Calculated properties

GaBAs2 in P-4m2, +1.2% biaxial strain in the (001) plane / MACE-MPA-0 (machine-learned potential) / volume: 18.8 Å³ per atom
niobium phosphide in #109 / DFT-PBE / volume: 16.0 Å³ per atom
LaRuGa in P4/nmm / PET-MAD-S 1.6 (machine-learned potential) / bulk modulus: 45 GPa
Mg2Ni3B in #166 / DFT-PBEsol / resistivity at 300 K: 24.9 μΩ cm
zinc telluride / DFT-PBEsol / lattice constant a: 6.064 Å / density: 5.747 g/cm³ / mean distance to the nearest neighbour: 2.626 Å / shortest distance from Zn to its first shell of neighbours: 2.626 Å / longest distance from Zn to its first shell of neighbours: 2.626 Å [experiment: a = 6.101 Å, density = 5.636 g/cm³ (300 K)]
B1 cadmium sulphide / PBE+D3 / volume: 20.2 Å³ per atom [experiment: CdS (F-43m): volume = 24.81 Å³/atom (diffraction)]
HfTiWC2 in #160, in the HfVWC2 lattice / DFT (r2SCAN) / calculated band gap: 0.00 eV
ordered Rb0.75K0.25I in #221 / PET-OMAD-S (machine-learned potential) / transverse speed of sound in a polycrystal: 1.183 km/s / elastic Debye temperature: 108.7 K
RbLiO in #129 / DFT (LDA) / volume: 14.2 Å³ per atom [experiment: RbLiO (Pnma): volume = 17.11 Å³/atom (diffraction)]
niobium monocarbide in #187, in the NbN lattice / DFT-PBEsol / density of states within about 0.2 eV of the Fermi level: 0.709 states/eV per atom / mean Fermi velocity: 4.171 10⁵ m/s / Drude plasma energy (mean over directions): 5.892 eV / Drude plasma energy (in the basal plane): 5.893 eV / Drude plasma energy (along c): 5.889 eV / resistivity times mean free path, ρλ (mean over directions): 6.695 10⁻¹⁶ Ω m²
zinc-blende AlAs in F-43m, +1.5% biaxial strain in the (110) plane, other dimensions held / DFT-PBE / energy relative to the unstrained cell: 5.177 meV/atom / mean in-plane stress, positive in tension: 2.322 GPa
AlNbCO in #156, in the AlNbCN lattice / DFT-PBEsol / density of states within about 0.2 eV of the Fermi level: 0.190 states/eV per atom / mean Fermi velocity: 3.965 10⁵ m/s / Drude plasma energy (mean over directions): 2.631 eV / Drude plasma energy (in the basal plane): 2.561 eV / Drude plasma energy (along c): 2.765 eV / resistivity times mean free path, ρλ (mean over directions): 32.09 10⁻¹⁶ Ω m²
NiCu2Pt in #216 / DFT-PBEsol / net magnetic moment: 0.12 μB per atom
rock-salt HfC in Fm-3m / DFT-PBEsol / volume: 12.2 Å³ per atom
Cu4I3Cl in P-43m / GFN1-xTB (tight binding) / volume: 27.4 Å³ per atom
SrAgTeF in #129 / DFT-PBEsol / mean distance to the nearest neighbour: 2.682 Å / lattice constant a: 4.297 Å / mean distance from the Sr site to its 4 nearest neighbours: 2.514 Å [experiment: a = 4.34 Å]